Band gap: theory against experiment

SrPt2As2 (P4/nmm). Experiment gives 0 eV (CaBe2Ge2 type, a metal, no gap). Calculations give 0.00 eV with DFT (LDA), 0.00 eV with DFT-HSE06 and 0.00 eV with DFT-r2SCAN.

orthorhombic perovskite LaScO3. Experiment gives 6.0 eV (onset of optical conductivity). Calculations give 6.63 eV with PBE0, 4.50 eV with DFT-r2SCAN and 5.86 eV with DFT-HSE06.

β-In2Se3 (R-3m). Experiment gives 1.31 eV (β) and 1.42 eV (β, single crystal, extrapolated to 0 K, assuming intrinsic conduction, electrical conductivity). Calculations give 0.00 eV with DFT (LDA), 0.50 eV with DFT-r2SCAN and 0.00 eV with DFT-PBE.

LN-type ZnSnO3. Measurements give 3.4 eV. Calculations give 1.38 eV with DFT (LDA), 2.65 eV with mBJ and 3.83 eV with PBE0.

beta-Ti6Sn5. Experiment gives 0 eV (a metal, no gap). Calculations give 0.00 eV with DFT (LDA), 0.00 eV with DFT-PBEsol and 0.00 eV with DFT-r2SCAN.

C49 TiSi2 (Cmcm). Experiment gives 0 eV (C49, metallic, no gap). Calculations give 0.00 eV with DFT-PBE, 0.00 eV with DFT-HSE06 and 0.00 eV with DFT-PBEsol.

ZnAl2S4 (Fd-3m). Measurements give 3.5 eV (single crystal, 300 K, optical absorption edge) and 3.42 eV (spinel). Calculations give 2.48 eV with DFT-PBE, 2.92 eV with DFT-r2SCAN and 2.38 eV with DFT-PBEsol.

La2NiO4 (Cmce). Measurements give 4.0 eV (optical gap, for charge-transfer excitations, at an unstated temperature). Calculations give 0.77 eV with DFT-PBE, 0.48 eV with DFT-r2SCAN and 0.00 eV with DFT (LDA).

Nb2Be17 (R-3m). Experiment gives 0 eV (rhombohedral, a metal, no gap). Calculations give 0.00 eV with DFT-PBEsol, 0.00 eV with DFT-r2SCAN and 0.00 eV with r2SCAN-L.

NbPtGe (Pnma). Measurements give 0 eV (metallic, no gap). Calculations give 0.00 eV with DFT-PBE, 0.00 eV with DFT-r2SCAN and 0.00 eV with DFT (LDA).

Y4TiO4Se4 (C2/m). In the lab it is 0.32 eV (polycrystal, transport gap). Calculations give 0.64 eV with DFT-r2SCAN and 1.19 eV with DFT-HSE06.

cubic GaV4S8. Measurements give 0.2 eV (single crystal, 300 K, extrapolation of the optical conductivity edge) and 0.26 eV (cubic lacunar spinel, single crystal, 300 K, infrared reflectivity). Calculations give 0.00 eV with DFT-PBE, 0.00 eV with DFT (LDA) and 1.72 eV with PBE0.